compound	symmetry	system	functional	remark	result	experimental value
rock-salt copper(I) bromide	-	-	GFN1-xTB (tight binding)	-	ν$_{VRH}$ 0.351; longitudinal sound velocity v$_{l}$ (polycrystalline) 4.054 km s⁻¹; transverse acoustic velocity v$_{T}$ in polycrystalline form 1.940 km s⁻¹; Debye temperature from elastic constants 239.6 K	CuBr (F-43m): longitudinal speed of sound 3.33 km/s (single crystal, low temperature, resonant Brillouin scattering), Debye temperature 161 K (single crystal, calorimetric, adiabatic calorimetry from 5 K)
B2 AlPd	-	-	DFT (PBE)	-	ν$_{VRH}$ 0.351; longitudinal sound velocity v$_{l}$ (polycrystalline) 5.425 km s⁻¹; transverse acoustic velocity v$_{T}$ in polycrystalline form 2.596 km s⁻¹; Debye temperature from elastic constants 356.1 K	-
BN	Fm-3m	-	DFT-LDA	-	ν$_{VRH}$ 0.159	BN (cubic, F-43m): Poisson's ratio 0.15
rock-salt ScAs	Fm-3m	-	DFT (r2SCAN)	-	ν$_{VRH}$ 0.229; longitudinal sound velocity v$_{l}$ (polycrystalline) 5.995 km s⁻¹; transverse acoustic velocity v$_{T}$ in polycrystalline form 3.556 km s⁻¹; Debye temperature from elastic constants 427.7 K	-
vacancy-ordered double perovskite cesium hexabromostannate	Fm$\bar{3}$m, No. 225	-	revPBE	-	ν$_{VRH}$ 0.274; longitudinal sound velocity v$_{l}$ (polycrystalline) 1.519 km s⁻¹; transverse acoustic velocity v$_{T}$ in polycrystalline form 0.848 km s⁻¹; Debye temperature from elastic constants 78.79 K	-
Ge$_{4}$Si$_{3}$Ti	P$\bar{4}$3m, No. 215	-	GFN1-xTB (tight binding)	-	ν$_{VRH}$ 0.357; longitudinal sound velocity v$_{l}$ (polycrystalline) 5.083 km s⁻¹; transverse acoustic velocity v$_{T}$ in polycrystalline form 2.397 km s⁻¹; Debye temperature from elastic constants 278.9 K	-
cubic perovskite LaO$_{3}$Sc	-	-	DFT (r2SCAN)	-	ν$_{VRH}$ 0.262; longitudinal sound velocity v$_{l}$ (polycrystalline) 7.221 km s⁻¹; transverse acoustic velocity v$_{T}$ in polycrystalline form 4.100 km s⁻¹; Debye temperature from elastic constants 572.3 K	-
ZrSiO4	F-43m	-	DFT (PBEsol)	-	ν$_{VRH}$ 0.412; longitudinal sound velocity v$_{l}$ (polycrystalline) 7.859 km s⁻¹; transverse acoustic velocity v$_{T}$ in polycrystalline form 3.034 km s⁻¹; Debye temperature from elastic constants 358.3 K	ZrSiO4 (zircon, I41/amd): Poisson's ratio 0.25 (298 K), Debye temperature 725 K (from elastic constants set iii); ZrSiO4 (zircon, metamict): longitudinal speed of sound 8.308 km/s (single crystal, 298 K, metamict (radiation-damaged), Hill average from single-crystal elastic constants, ultrasonic pulse), transverse speed of sound 4.479 km/s (single crystal, 298 K, metamict (radiation-damaged), Hill average from single-crystal elastic constants, ultrasonic pulse)
PtAu3	Pm-3m	on the lattice of Ru3Pt	DFT (PBE)	doubtful	ν$_{VRH}$ 0.426; longitudinal sound velocity v$_{l}$ (polycrystalline) 5.004 km s⁻¹; transverse acoustic velocity v$_{T}$ in polycrystalline form 1.796 km s⁻¹; Debye temperature from elastic constants 251.2 K	-
CaO$_{6}$Sn$_{2}$Sr	Fm$\bar{3}$m, No. 225	-	DFT (PBEsol)	-	ν$_{VRH}$ 0.260; longitudinal sound velocity v$_{l}$ (polycrystalline) 6.974 km s⁻¹; transverse acoustic velocity v$_{T}$ in polycrystalline form 3.975 km s⁻¹; Debye temperature from elastic constants 556.8 K	-
rock-salt vanadium nitride	-	-	DFT-LDA	-	ν$_{VRH}$ 0.283; longitudinal sound velocity v$_{l}$ (polycrystalline) 9.678 km s⁻¹; transverse acoustic velocity v$_{T}$ in polycrystalline form 5.322 km s⁻¹; Debye temperature from elastic constants 870.5 K	Debye temperature 420 K (calorimetric); VN (Fm-3m): Poisson's ratio 0.256 (film, VRH average of measured elastic constants)
cubic rubidium hexabromostannate	-	-	DFT (PBE)	-	ν$_{VRH}$ 0.286; longitudinal sound velocity v$_{l}$ (polycrystalline) 2.017 km s⁻¹; transverse acoustic velocity v$_{T}$ in polycrystalline form 1.104 km s⁻¹; Debye temperature from elastic constants 110.0 K	-